Simulation summary

DFT-r2SCAN gives IrCoPbO6 (space group P-31c) a volume of 12 Å³/atom.

rev-vdW-DF2 predicts that VPtSe3Te (space group C2/m) has a volume of 22 Å³/atom.

vdW-DF-C09 predicts that Rh₅RuAl₆ (space group Cmmm) has a density of states within about 0.4 eV of the Fermi level of 0.185 states/eV per atom.

PET-OMat-S (machine-learned potential) gives Y₃TiCo₈ (space group R3m) a shear modulus (Hill average) of 28.46 GPa, a Young's modulus (Hill average) of 78.07 GPa, an elastic constant C11 of 143.1 GPa, an elastic constant C12 of 88.23 GPa, an elastic constant C13 of 76.62 GPa and an elastic constant C33 of 144.7 GPa.

DFT-PBEsol predicts that CdGeO3 (space group R-3c) (remark: doubtful) has a mean electronic relative permittivity of 5.209 and a long-wavelength refractive index (mean over directions) of 2.282.

MACE-MPA-0 (machine-learned potential) gives Zr2Fe2GeSb (space group I-42d) a lowest optical phonon at the zone centre (negative if imaginary) of 83.56 cm⁻¹.

PBEsol+SOC predicts that CMn₂ (space group C2/m) (parallel spin alignment) has a calculated band gap of 0.0 eV.

rVV10 predicts that C₅H₁₁NO₂ (space group P2₁/c) (at a pressure of 2 GPa) has a calculated smallest direct gap of 5.605 eV.

DFT-PBEsol predicts that Ti₆MoCu (space group Cmmm) (remark: doubtful: it relaxed to a cell whose proportions differ from the given one's by over 8%) has a volume of 16 Å³/atom.

SG4 gives V₂Cu (space group Fmmm) a lowest optical phonon at the zone centre (negative if imaginary) of 122.7 cm⁻¹.

PBE0 gives Lu₃In₃Se₂S₄ (space group P1) a calculated smallest direct gap of 2.042 eV.

rev-vdW-DF2 predicts that mercurous sulfate (space group P2/c) (+1.2% (001) biaxial strain) has a volume of 17 Å³/atom. When unstrained Hg2SO4 (P2/c) is measured, the volume is 16.61 Å³/atom (diffraction).

LAK predicts that Al₂AsSb (space group R3m) (remark: doubtful: it includes the strain energy of another functional's geometry) has an energy of formation of -0.4 eV/atom.

vdW-DF3-opt1 predicts that R-niobium pentoxide (+1.2% axial strain in the [001] direction) has a mean electron mass of 0.66 m_e. In experiments on Nb2O5 (α), the electron mass is 4 m_e (oxygen-deficient, n-type, Seebeck effect).

DFT-r2SCAN gives K₂SiBr₆ (space group I4/m) a reflectance at 589 nm of 10.71 %, a refractive index at 589 nm of 1.973, an extinction coefficient at 589 nm of 0.001, a refractive index at 193 nm of 2.767 and an extinction coefficient at 193 nm of 0.429.

DFT-PBEsol predicts that IrO2 (space group Pa-3) has a volume of 10 Å³/atom. Measurements on IrO2 (P42/mnm) find a volume of 10.68 Å³/atom (diffraction).

vdW-DF2 predicts that CuMnO2 (space group P-1) (+1% uniaxial strain along [100]) has a net moment of 0.0 μB/atom.

DFT-HSE06 gives strontium metaniobate (space group P-31m) (remark: doubtful) a mean electron mass of 1.53 m_e.

LAK gives Ta₃In₂ (space group R-3m) (at a pressure of 2 GPa) a calculated band gap of 0.0 eV.

DFT-HSE06 predicts that Zr₂RuGe₂ (space group P4/mbm) (+1% axial strain in the [110] direction) has a calculated band gap of 0.0 eV.

HSE12s predicts that chlorine (space group Pbca) has a calculated smallest direct gap of 4.277 eV and a hole mass (harmonic mean over directions) of 3.857 m_e.

r2SCAN+rVV10+SOC gives MgIr₂Sn₂ (space group Pmmn) a density of states within about 0.2 eV of the Fermi level of 0.381 states/eV per atom.

PET-OMAD-S (machine-learned potential) predicts that gallium antimonide (space group Pa-3) (+0.8% (111) biaxial strain) has an energy relative to the unstrained cell of 0.931 meV/atom and a mean in-plane stress, positive in tension of 0.702 GPa.

PET-OMAD-S (machine-learned potential) predicts that Ta₄W₅ (space group P-3m1) has an energy of formation of -0.1 eV/atom.

TM gives Mo4GaGeC2 (space group P-6m2) (-4.5% uniaxial strain along [0001], other dimensions held) a density of states within about 0.2 eV of the Fermi level of 0.512 states/eV per atom.

DFT-HSE06 predicts that Zr2CrMnCo2 (space group Cmcm) (remark: doubtful: it relaxed to a cell whose proportions differ from the given one's by over 8%) has a net moment of 1.5 μB/atom.

HISS+SOC predicts that SnSeS (space group P4/mbm) has a calculated band gap of 0.0 eV. As measured, SnSeS (alloy, P-3m1) has a band gap of 1.59 eV (nanostructure, diffuse reflectance).

DFT-PBEsol predicts that RuIn₃ (space group P4₂/mnm) (+2% (110) biaxial strain) (remark: doubtful: the gap is so narrow that the bands may be crossed or inverted) has a calculated smallest direct gap of 0.394 eV.

mBEEF predicts that RuWO4 (space group I41md) has a calculated smallest direct gap of 0.770 eV.

DFT-HSE06 predicts that Mg₂HgZnS₄ (space group P3m1) has a lattice constant a of 4.007 Å, a lattice constant c of 13.10 Å, a density of 4.038 g/cm³ and a mean distance to the nearest neighbour of 2.428 Å.

PBEsol+DMFT gives Ba₃NiO₄ (space group R-3c) a calculated band gap of 2.8 eV.

rev-vdW-DF2 gives Mo₃NbSe₈ (space group P-6m2) a volume of 21 Å³/atom.